First-principles data

Ni3P (Pnma); r2SCAN+rVV10; volume 10.8 Å³ per atom [measured: Ni3P (I-4): volume 10.98 Å³/atom (diffraction)]